Computed values

rhombohedral HgSnSe2 (R3m), neutral Sn_Hg center, 28-atom cell | RS-DDH | calculated widest band gap in the vicinity of the Fermi level: 0.895 eV | calculated energy separation between the highest filled and lowest empty states: 0.895 eV
La2WO6 (P21/c), S substituting for O (site 2 of 3), 1 in 24 | HISS | calculated widest band gap in the vicinity of the Fermi level: 4.156 eV | calculated energy separation between the highest filled and lowest empty states: 4.156 eV
BNaO4Ti (I-4), B-site Zn, substitution level 1/5 | hybrid DFT (HSE06) | calculated widest band gap in the vicinity of the Fermi level: 5.625 eV | calculated energy separation between the highest filled and lowest empty states: 0.000 eV | total spin magnetic moment of the cell: 1 μ_B | maximum site-projected spin moment: 0.120 μ_B
rhombohedral lanthanum gallate (R-3c), Er_La center, 1 in 6 | PBE0 (remark: doubtful) | calculated widest band gap in the vicinity of the Fermi level: 6.178 eV [experiment: undoped LaGaO3 (Pnma): band gap 4.4 eV]
orthorhombic osmium disilicide (OsSi2) (Cmce), Mn_Os center (site 2 of 2), 1 in 8 | DFT (r2SCAN) | calculated widest band gap in the vicinity of the Fermi level: 0.655 eV | calculated energy separation between the highest filled and lowest empty states: 0.655 eV [experiment: undoped OsSi2 (orthorhombic, Cmce): band gap 1.4 eV]
orthorhombic Zn2BaSi2O7 (Cmcm), Sb_Si center, 1 in 4 | DFT (r2SCAN) | calculated widest band gap in the vicinity of the Fermi level: 1.524 eV | calculated energy separation between the highest filled and lowest empty states: 0.741 eV
trigonal ordered Al0.5Ga0.5N (P3m1) | DFT (r2SCAN) | calculated widest band gap in the vicinity of the Fermi level: 3.243 eV | calculated energy separation between the highest filled and lowest empty states: 3.243 eV
Pb3Hf2SnO9 (P3m1), S substituting for O (site 2 of 3), 1 in 18 | TASK | calculated widest band gap in the vicinity of the Fermi level: 3.155 eV | calculated energy separation between the highest filled and lowest empty states: 3.155 eV